| Compound | Symmetry | Case | Theory | Remark | Result | experiment |
|---|---|---|---|---|---|---|
| SnPt3O8 | C2/m | - | r2SCAN meta-GGA | - | volume 11.2 Å³ per atom | - |
| C5 Ge1 Si4 | R3m, no. 160 | at the lattice parameters of SnSi4C5 | HSE06 hybrid DFT | - | calculated smallest direct gap 3.673 eV | - |
| Hf2TiS6 | P-3m1 | - | HSE06+D3 | - | lowest optical phonon at the zone centre (negative if imaginary) 12.94 cm⁻¹ | - |
| C1 O2 | R-3c, no. 167 | external pressure of 3 GPa | rVV10 | - | calculated smallest direct gap 6.639 eV | - |
| Sn3BiSbSe6 | P312 | - | GGA-PBEsol | doubtful: the cell and its end members may not have kept one structure | energy of mixing from Sn3Sb2Se6 and Sn3Bi2Se6 in the P-31m structure 1.015 meV/atom | - |
| Cu1 N1 O3 | R-3c, no. 167 | - | HSEsol | - | calculated smallest direct gap 1.932 eV; hole mass (harmonic mean over directions) 2.830 m_e; shear modulus (Hill average) 13.19 GPa; Young's modulus (Hill average) 37.05 GPa; elastic constant C11 103.5 GPa; elastic constant C12 71.98 GPa | - |
| C2 Ge3 Si5 | R3m, no. 160 | - | r2SCAN meta-GGA | - | volume 16.6 Å³ per atom | - |
| Br4 Se4 Ti1 Zr1 | C2, no. 5 | at the lattice parameters of ZrTiS4Br4 | r2SCAN+D3(BJ) | without LO-TO splitting | top optical phonon 340 cm⁻¹ | - |
| Cr1 Ni4 Pd1 | F-43m, no. 216 | at the lattice parameters of WPdNi4 | HSE06 hybrid DFT | - | lowest optical phonon at the zone centre (negative if imaginary) 77.04 cm⁻¹ | - |
| ScCuS2 | R3m | - | GGA-PBEsol | - | calculated smallest direct gap 1.340 eV | ScCuS2 (P3m1): smallest direct gap 2.3 eV (optical absorption) |
| Li1 Na1 S1 | P4/nmm, no. 129 | - | PET-OMAD-S (machine-learned potential) | - | elastic constant C44 25.53 GPa; Poisson's ratio (Hill average) 0.211; longitudinal speed of sound in a polycrystal 5.916 km/s; transverse speed of sound in a polycrystal 3.580 km/s; elastic Debye temperature 455.9 K | - |
| Cd2 Mg1 S3 | P-3m1, no. 164 | +4.5% (0001) biaxial strain | GGA-PBEsol | without LO-TO splitting | top optical phonon 285 cm⁻¹ | - |
| Nb5Cr | Cmmm | -3.6% biaxial strain in the (010) plane | HSE12s | - | volume 16.7 Å³ per atom | - |
| Lu2 Mg1 O6 Si1 | I4/m, no. 87 | - | GGA-PBEsol | - | mean electron mass 0.74 electron masses | - |
| ε-InSe | - | shear strain of +3.38% between the [1-100] and [0001] directions | DD-RSH-CAM | - | calculated band gap 1.49 eV | unstrained InSe (P-6m2): band gap 1.31 eV (4 K, near-band-edge photoluminescence peak) |
| Cd1 Pt2 Y2 | C2/m, no. 12 | - | HSE06 hybrid DFT | - | calculated band gap 0.00 eV | - |
| Li2 Na1 Rb1 Se2 | P4mm, no. 99 | - | r2SCAN meta-GGA | - | energy of formation -1.35 eV per atom | - |
| PtInSi | F-43m | - | PET-MAD-S 1.6 (machine-learned potential) | - | volume 19.1 Å³ per atom | - |
| CsRbLi2HfSe4 | P2 | - | GGA-PBEsol | - | hole mass (harmonic mean over directions) 0.945 m_e; shear modulus (Hill average) 10.25 GPa; Young's modulus (Hill average) 25.53 GPa; highest zone-centre vibration of the computed cell 400.1 cm⁻¹; energy of mixing from Cs2Li2HfSe4 and Rb2Li2HfSe4 in the C222 structure 1.091 meV/atom; Poisson's ratio (Hill average) 0.246 | - |
| YScInN3 | P3m1 | - | r2SCAN meta-GGA | - | calculated band gap 1.56 eV | - |
| Hf1 S5 Se1 Ti2 | P3m1, no. 156 | - | r2SCAN+D3(BJ) | without LO-TO splitting | top optical phonon 373 cm⁻¹ | - |
| Ba2MgSbO6 | Fm-3m | - | GGA-PBEsol | doubtful | electron-phonon coupling constant λ 0.148; electrons' mean free path at 300 K 4.800 nm | - |
| Pt4 S4 Si1 Sn3 | P1, no. 1 | - | GGA-PBEsol | - | mean electron mass 0.23 electron masses | - |
| Pd5Ge | R32 | - | SCAN+rVV10 | - | volume 14.5 Å³ per atom | - |